{"formula": "ordered Hg0.5Cd0.5Te", "sg": "P3m1, no. 156", "xc": "GW (G0W0 from HSE06)", "theoretical E_g (direct) [eV]": 0.81, "QP renormalization factor Z_VBM": 0.76, "Z factor at the conduction band edge": 0.78}
{"formula": "Mo2PbCaO8", "sg": "P-3m1, no. 164", "xc": "HSE", "theoretical E_g (direct) [eV]": 4.73, "theoretical energy gap including spin-orbit interaction [eV]": 4.31, "theoretical spin-orbit-corrected direct band-gap energy [eV]": 4.31}
{"formula": "CaMn2O4", "sg": "Fddd", "xc": "HSE", "theoretical E_g (direct) [eV]": 3.58}
{"formula": "HfLiSbS4", "sg": "Imma, no. 74", "xc": "HSE", "theoretical E_g (direct) [eV]": 1.30, "theoretical energy gap including spin-orbit interaction [eV]": 1.25, "theoretical spin-orbit-corrected direct band-gap energy [eV]": 1.29}
{"formula": "CsGdSiS4", "sg": "P212121", "xc": "HSE", "theoretical E_g (direct) [eV]": 3.91}
{"formula": "C3H9N3O3", "sg": "P-1", "xc": "r²SCAN+rVV10", "theoretical E_g (direct) [eV]": 4.19}
{"formula": "LiGdPdSn", "sg": "F-43m", "xc": "HSE", "theoretical E_g (direct) [eV]": 1.07, "theoretical energy gap including spin-orbit interaction [eV]": 0.44}
{"formula": "CsCoF3", "sg": "C2/m", "xc": "HSE", "theoretical E_g (direct) [eV]": 4.85}
{"formula": "CsMgUBr6", "sg": "P-31c", "xc": "HSE", "theoretical E_g (direct) [eV]": 3.01}
{"formula": "CoPd2F9", "sg": "C2", "xc": "HSE", "theoretical E_g (direct) [eV]": 0.88}
{"formula": "NpAc3P2N8", "sg": "P-3m1, no. 164", "xc": "HSE", "theoretical E_g (direct) [eV]": 2.05}
{"formula": "Fr2LiMoF6", "sg": "Fm-3m", "xc": "HSE", "theoretical E_g (direct) [eV]": 4.86}
{"formula": "AgAlCl4", "sg": "I-4", "xc": "HSE", "theoretical E_g (direct) [eV]": 5.32, "theoretical energy gap including spin-orbit interaction [eV]": 5.11}
{"formula": "NdCl3·6H2O", "sg": "P2/c", "xc": "HSE", "remark": "4f levels left out", "theoretical E_g (direct) [eV]": 7.04}
{"formula": "Cs2ZrW3O12", "sg": "C2", "xc": "r²SCAN", "theoretical E_g (direct) [eV]": 3.41, "theoretical energy gap including spin-orbit interaction [eV]": 3.34, "experiment": "CsZr0.5W1.5O6 (alloy, Fd-3m): band gap = 3.5 eV (diffuse reflectance)"}
{"formula": "BaSn2P2", "sg": "P42mc", "xc": "HSE", "theoretical E_g (direct) [eV]": 1.57, "theoretical energy gap including spin-orbit interaction [eV]": 1.37, "theoretical spin-orbit-corrected direct band-gap energy [eV]": 1.57}
{"formula": "AuTl2Br4", "sg": "P4/mmm, no. 123", "xc": "HSE", "theoretical E_g (direct) [eV]": 1.41, "theoretical energy gap including spin-orbit interaction [eV]": 1.31}
{"formula": "Li2MgPdF6", "sg": "P1", "xc": "HSE", "theoretical E_g (direct) [eV]": 3.72, "theoretical energy gap including spin-orbit interaction [eV]": 3.63}
{"formula": "InBa2AsO", "sg": "P2_1/m, no. 11", "xc": "r²SCAN+rVV10", "theoretical E_g (direct) [eV]": 1.02}
{"formula": "Bi2ZnCaBa", "sg": "Cmc2_1, no. 36", "xc": "GW (G0W0 from HSE06)", "theoretical E_g (direct) [eV]": 0.61, "QP renormalization factor Z_VBM": 0.76, "Z factor at the conduction band edge": 0.76}
{"formula": "2H-tungsten diselenide", "xc": "HSE", "theoretical E_g (direct) [eV]": 1.94, "theoretical energy gap including spin-orbit interaction [eV]": 1.41, "theoretical spin-orbit-corrected direct band-gap energy [eV]": 1.68, "experiment": "smallest direct gap = 1.62 eV (spectroscopic ellipsometry), band gap = 1.2 eV (n-type)"}
{"formula": "LiAgPuO4", "sg": "Imma", "xc": "HSE", "theoretical E_g (direct) [eV]": 1.80}
{"formula": "barium monoferrite (Fe2BaS4)", "sg": "I4/m, no. 87", "xc": "GW (G0W0 from r²SCAN)", "theoretical E_g (direct) [eV]": 2.38, "theoretical energy gap including spin-orbit interaction [eV]": 2.16, "QP renormalization factor Z_VBM": 0.71, "Z factor at the conduction band edge": 0.64}
{"formula": "C12H11Br4NO2", "sg": "P21", "xc": "HSE", "theoretical E_g (direct) [eV]": 5.11, "theoretical energy gap including spin-orbit interaction [eV]": 5.05}